Simulation summary

| compound | symmetry | system | functional | result | lab value |
|---|---|---|---|---|---|
| Pd3Mg | I4/mmm | on the lattice of Pd3Tl | DFT (r2SCAN) | mean distance to the nearest neighbour 2.824 Å; mean distance from the Mg site to its 12 nearest neighbours 2.862 Å | - |
| monoclinic ordered Al₀.₅Ga₁.₅O₃ | Cm | under biaxial strain of +2% in the (010) plane, other dimensions fixed | PBE0@PBE | calculated smallest direct gap 4.932 eV | Al0.5Ga1.5O3 (alloy, monoclinic beta, C2/m): band gap = 5.15 eV (film, XPS energy loss onset) |
| trigonal ordered Ga₀.₇₅In₀.₂₅N | P3m1 | - | DFT (PBEsol) | mean electron effective mass 0.11 m_e | - |
| LaYAl2O6 | I-42m | - | mBJ | calculated smallest direct gap 4.971 eV | - |